{"formula": "LiSi7B6", "sg": "Cmce", "xc": "r2SCAN meta-GGA", "ΔE_f [eV per atom]": -0.07}
{"formula": "Pd₂S₃Zn", "sg": "I-4m2", "xc": "r2SCAN meta-GGA", "ΔE_f [eV per atom]": -0.59}
{"formula": "GaLiN₄Sn₂", "sg": "I-42m", "xc": "HSE06 hybrid DFT", "calculated band gap [eV]": 1.93}
{"formula": "Ge₂SiSn", "sg": "I-42d", "xc": "HSE06 hybrid DFT", "calculated band gap [eV]": 0.97}
{"formula": "TiNb2", "sg": "P21/m", "case": "(40-1) surface", "xc": "r2SCAN+rVV10", "vacuum work function [eV]": 3.61}
{"formula": "Cs₂O₂Zn", "sg": "Ibam", "case": "temperature: 900, bands: hse06, carriers: electrons, doping: 19", "xc": "phonons at Γ and the response to a field (r2SCAN)", "static relative permittivity supplied to AMSET": 13.7, "effective polar optical phonon energy ħω_po [meV]": 29}
{"formula": "In₆S₆ScSe₂", "sg": "Fm-3m", "xc": "r2SCAN meta-GGA", "shear elastic modulus [GPa]": 15.1, "Young's modulus [GPa]": 41.8}
{"formula": "In₂Sn", "sg": "P-3m1", "xc": "r2SCAN meta-GGA", "volume per atom [Å³/atom]": 26.7}
{"formula": "HoIn", "sg": "Pm-3m", "expt.": "volume 26.88 Å³/atom (diffraction)", "xc": "r2SCAN meta-GGA", "volume per atom [Å³/atom]": 25.7}
{"formula": "Au₄S₃Tl₂", "sg": "Pmmn", "expt.": "volume 23.30 Å³/atom (diffraction)", "xc": "r2SCAN meta-GGA", "volume per atom [Å³/atom]": 24.6}
{"formula": "Nb₃O₆V₂", "sg": "R3", "case": "double counting: following, bands: r2scan, kelvin: 600, wavelength: 633", "xc": "r2SCAN+DMFT at 600 K with no U on the anions, paramagnetic, at long wavelengths", "static electronic refractive index (DFT+DMFT)": 3.17}
{"formula": "BaCu₂O₂", "sg": "I4₁/amd", "xc": "r2SCAN+U", "calculated E_g^dir [eV]": 2.19}
{"formula": "layered α-AlLiO₂", "xc": "r2SCAN meta-GGA", "shear elastic modulus [GPa]": 115, "Young's modulus [GPa]": 278}
{"formula": "BiNaP₂Se₆", "sg": "P2₁", "xc": "r2SCAN, static, by perturbation theory", "powder average of the second-order non-linear coefficient d at zero frequency [pm/V]": 18.70, "largest zero-frequency second-harmonic coefficient d for co-polarized fields [pm/V]": 41.86}
{"formula": "As₃Cu₄Sr", "sg": "P4/mmm", "case": "(101) surface plane", "xc": "r2SCAN meta-GGA", "surface energy σ [J/m^2]": 0.65}
{"formula": "B2 NiAl", "sg": "Pm-3m", "xc": "DFT (PBEsol)", "300 K nanowire resistivity for a square cross section 8 nm on a side [uOhm cm]": 15.2}
{"formula": "cubic BaO₃Th", "xc": "r2SCAN meta-GGA", "shear elastic modulus [GPa]": 54, "Young's modulus [GPa]": 140}
{"formula": "PSi₉TaW₄", "sg": "I4mm", "xc": "r2SCAN meta-GGA", "shear elastic modulus [GPa]": 183, "Young's modulus [GPa]": 430}
{"formula": "BLiN₄Si₂", "sg": "Pmn2₁", "xc": "HSE06 hybrid DFT", "calculated band gap [eV]": 5.76}
{"formula": "HfNb₂Ta", "sg": "Fm-3m", "xc": "linear response in PBEsol", "electron-phonon coupling constant λ": 2.20}
{"formula": "Bi2O3", "sg": "P-421c", "xc": "a fit to the RPA's screening (on r2SCAN's bands)", "screening parameter [Å⁻¹]": 1.27}
{"formula": "Mg₅PbRh", "sg": "P4/mmm", "xc": "r2SCAN meta-GGA", "volume per atom [Å³/atom]": 21.0}
{"formula": "BCT-OZn", "expt.": "OZn (P63mc): Grüneisen parameter 0.81; OZn (zincite, P63mc): linear thermal expansion coefficient 4 10⁻⁶/K", "xc": "r2SCAN, quasi-harmonic to first order", "mean linear thermal expansion coefficient at 300 K from r2SCAN [ppm/°C]": 3.3, "average linear thermal expansion coefficient from 300 to 1000 K calculated with r2SCAN [ppm/°C]": 4.8, "average Grüneisen parameter at 300 K (r2SCAN)": 0.49, "thermal pressure coefficient αK_T at 300 K calculated with r²SCAN [MPa/K]": 1.31}
{"formula": "clinopyroxene O₃SiZn", "sg": "C2/c", "xc": "DD-r2SCANH with spin-orbit coupling", "calculated band gap [eV]": 7.43}